Calculated properties

We ran r2SCAN+rVV10 on CsNaAsCl6 (P312) and found that its computed least direct gap is 0.50 eV.
We ran r²SCAN on K3ErV2O8 (P-3m1) (remark: 4f levels left out) and found that its computed least direct gap is 3.91 eV.
We ran r2SCAN+rVV10 on C15H11ClN4 (P-1, No. 2) and found that its computed least direct gap is 2.18 eV.
Experiment gives GaSb (P63mc) a band gap of 0.84 eV (nanostructure, monochromated valence EELS onset). When wurtzite GaSb is calculated with r2SCAN+rVV10, the computed least direct gap is 0.42 eV and the computed band gap with spin-orbit coupling is 0.19 eV.
When CaCr2(PO4)2 (P-1, No. 2) is calculated with HSE, the computed least direct gap is 3.91 eV.
When KPbMn2Br8 (P-3) is calculated with HSE, the computed least direct gap is 0.29 eV.
We ran r2SCAN+rVV10 on Ca8AuSb5 (I-4, No. 82) and found that its computed least direct gap is 1.10 eV and its computed band gap with spin-orbit coupling is 0.55 eV.
When KGdPdO3 (C2/m, No. 12) is calculated with HSE, the computed least direct gap is 2.71 eV.
We ran HSE on Hg3Tl2S2 (Cmmm, No. 65) and found that its computed least direct gap is 1.09 eV, its computed band gap with spin-orbit coupling is 0.55 eV and its computed least direct gap with spin-orbit coupling is 1.02 eV.
We ran r2SCAN+rVV10 on LiCdAsS4 (I-4, No. 82) and found that its computed least direct gap is 2.61 eV.
We ran HSE on Li4PbPtO6 (C2, No. 5) and found that its computed least direct gap is 3.48 eV, its computed band gap with spin-orbit coupling is 3.03 eV and its computed least direct gap with spin-orbit coupling is 3.34 eV.
When Rb2Ce2S5 (Cmce, No. 64) is calculated with HSE, the computed least direct gap is 1.46 eV, the computed band gap with spin-orbit coupling is 1.30 eV and the computed least direct gap with spin-orbit coupling is 1.30 eV.
We ran HSE on SrCaNI (R3m, No. 160) and found that its computed least direct gap is 3.15 eV, its computed band gap with spin-orbit coupling is 3.08 eV and its computed least direct gap with spin-orbit coupling is 3.14 eV.
When RaSr2As2 (P-3m1, No. 164) is calculated with HSE, the computed least direct gap is 2.05 eV, the computed band gap with spin-orbit coupling is 1.94 eV and the computed least direct gap with spin-orbit coupling is 2.01 eV.
We ran HSE on IrI2Br (C2/m, No. 12) and found that its computed least direct gap is 2.36 eV, its computed band gap with spin-orbit coupling is 2.18 eV and its computed least direct gap with spin-orbit coupling is 2.29 eV.
We ran HSE on Cs2Tl3Cl5 (C2/m, No. 12) and found that its computed least direct gap is 3.73 eV, its computed band gap with spin-orbit coupling is 3.57 eV and its computed least direct gap with spin-orbit coupling is 3.57 eV.
We ran r2SCAN+U on Ce2AlVO6 (P21/c) and found that its computed least direct gap is 0.86 eV.
We ran HSE on BaCo2(P2O7)2 (P-1, No. 2) and found that its computed least direct gap is 2.96 eV.
When CsSbF6 (R-3, No. 148) is calculated with r²SCAN, the computed least direct gap is 6.44 eV and the computed band gap with spin-orbit coupling is 6.39 eV.
When Cd2InPaO6 (R3, No. 146) is calculated with HSE, the computed least direct gap is 3.84 eV, the computed band gap with spin-orbit coupling is 3.42 eV and the computed least direct gap with spin-orbit coupling is 3.82 eV.
We ran r²SCAN on ZnThN2 (R-3m, No. 166) and found that its computed least direct gap is 2.46 eV and its computed band gap with spin-orbit coupling is 2.12 eV.
Experimentally, Y2O3 (Ia-3) has an optical gap of 5.61 eV (polycrystal, Tauc analysis of the UV absorption edge). When Y2O3 (P21/m, No. 11) is calculated with r²SCAN, the computed least direct gap is 4.19 eV.
When CdGaAsS (R3m, No. 160) is calculated with HSE, the computed least direct gap is 1.40 eV and the computed band gap with spin-orbit coupling is 1.31 eV.
We ran HSE on CsScSe4 (P4/nbm) and found that its computed least direct gap is 1.49 eV and its computed band gap with spin-orbit coupling is 0.92 eV.